DFT results

- FeCoPd in I4mm, tetragonal, (100) surface, 7.2 Å slab: PBEsol electronic DOS in a window of about ±0.2 eV centered on the Fermi energy 0.905 states/eV per atom, spin polarization near the Fermi level -66.44 %, maximum atom-resolved spin moment 3.069 μ_B
- ordered Hf0.75Zr0.25N in Imm2, orthorhombic, (100) surface, 6.3 Å slab: PBE vacuum work function 3.9 eV
- AlGa2N3 in Imm2, orthorhombic, (100) surface, 7.9 Å slab: HSE06@PBE theoretical lowest direct band-gap energy E_dir 3.202 eV [lab value: AlGa2N3 (alloy, P63mc): band gap = 4.09 eV (film, photoluminescence peak)]
- In2GaAlP4 in Cm, monoclinic: PBEsol lattice parameter a 14.87 Å, unit-cell parameter b 3.993 Å, c 6.908 Å, calculated density 4.116 g/cm³, nearest-neighbor distance averaged over all atoms 2.407 Å, ∠(a, c) of the conventional cell 117.7 deg